Computed values

crystal  symmetry  case  expt.  method  remark  volume [Å³ per atom]
cubic RhYTe  F-43m  under biaxial strain of -1.6% in the (111) plane  -  PET-MAD-S 1.6 (machine-learned potential)  -  22.6
tetragonal LiHfSc2  P4/mmm  -  -  r²SCAN  -  23.1
tetragonal ordered In0.5Al0.5BN2  I-4  -  -  r²SCAN  -  8.8
tetragonal Ga3BP4  P-4m2  -  -  GFN1-xTB (tight binding)  -  19.8
monoclinic W2HfO8  C2/m  -  -  rVV10  doubtful  16.0
tetragonal PdNiTi2La  I4mm  -  -  LDA  -  18.3
Y2CrN  R-3m  +3% biaxial strain in the (0001) plane  -  rSCAN  -  21.3
LaZrCo2Si2  P-3m1  -1% biaxial strain in the (0001) plane  -  SevenNet-l3i5 (machine-learned potential)  -  17.5
tetragonal Sn2PtEuSi  I4mm  -  -  r²SCAN  -  22.9
orthorhombic NaC  Immm  -  volume 18.05 Å³/atom (diffraction)  LDA  -  16.4
monoclinic SnS2  P2_1  -  -  r²SCAN  -  30.0
monoclinic ordered Si0.25Ge0.75S  Cm  -  -  vdW-DF3-opt2  -  23.4
monoclinic AsTe2  C2/m  -  -  PBEsol+D3(BJ)  -  25.5
orthorhombic InTe  Pnnm  -  InTe (Fm-3m): volume 29.22 Å³/atom (diffraction)  GGA-PBEsol  -  30.0
hexagonal ZnPd5  P-62m  -  -  r²SCAN  -  14.7
rhombohedral AlCo3Zr2  R-3m  -  -  HSE  -  14.1
tetragonal CuFr2F5  P4/mmm  -  -  HSE  -  23.0
orthorhombic Mg2SiO4  Cmc2_1  -  Mg2SiO4 (Pnma): volume 10.31 Å³/atom (77 K, diffraction)  HSE  -  8.6
tetragonal ordered Ti3Ni2In0.5Ga0.5  I4/mmm  -  -  PET-OMat-S (machine-learned potential)  -  14.9
trigonal Pb2SnSe3  P-3m1  -  -  SevenNet-l3i5 (machine-learned potential)  -  29.4
Au2GeSb  R-3m  -  -  MS-B86bl  -  20.8
Y2CuLiC  P4/mmm  -  -  PET-OMAD-S (machine-learned potential)  -  18.5
orthorhombic AgCuO  Cmcm  -  -  HSE  -  14.4
orthorhombic Al2NiAu2Zr3Mg  Amm2  -  -  PET-OMat-S (machine-learned potential)  -  18.3